DFT results

Within r²SCAN, AsNb$_{6}$P$_{3}$Sc$_{2}$ [Amm2, no. 38] is found to have a ΔE$_{f}$ of -0.9 eV per atom.

α-quartz O$_{2}$Si was studied in SCAN+rVV10, where its ΔE$_{f}$ equals -3.1 eV per atom. Experimentally, it has a formation enthalpy of -910 kJ/mol (α quartz, 298 K).

Within LDA, Pt$_{3}$Sn [Fm-3m, no. 225] is found to have a ΔE$_{f}$ of -0.2 eV per atom. In experiments on Pt3Sn (Pm-3m), the formation enthalpy is -0.5204 eV/atom (298 K, direct calorimetry).

Within PET-OMAD-S (machine-learned potential), Mo$_{3}$NbSe$_{2}$Te$_{6}$ [P3m1, no. 156] (remark: doubtful: it includes the strain energy of another functional's geometry) is found to have a ΔE$_{f}$ of -0.4 eV per atom.

Within LDA, AgAl$_{3}$Ba$_{2}$In$_{4}$ [P-4m2, no. 115] is found to have a ΔE$_{f}$ of -0.4 eV per atom.

Within HSE06, CoCu$_{3}$Pt$_{2}$ [Pmmm, no. 47] (remark: doubtful: it includes the strain energy of another functional's geometry) is found to have a ΔE$_{f}$ of -0.2 eV per atom.

Within r²SCAN, Fe$_{5}$Ni$_{2}$PdPt$_{2}$ [P4/mmm, no. 123] (remark: doubtful: it includes the strain energy of another functional's geometry) is found to have a ΔE$_{f}$ of -0.2 eV per atom.

FePtP6 [C2/m] was studied in r²SCAN, where its ΔE$_{f}$ equals -0.5 eV per atom.

CoIrZr [Imma, no. 74] was studied in PET-OMat-S (machine-learned potential), where its ΔE$_{f}$ equals -0.6 eV per atom.

HfS$_{2}$Se$_{2}$W [Cm, no. 8] was studied in rVV10, where its ΔE$_{f}$ equals -0.9 eV per atom.

Al$_{4}$AsGa$_{2}$P$_{5}$ [P3m1, no. 156] was studied in r2SCAN+D3(BJ), where its ΔE$_{f}$ equals -0.6 eV per atom.

Zr4TaC5 [I4/m] was studied in PET-OMAD-S (machine-learned potential), where its ΔE$_{f}$ equals -0.9 eV per atom.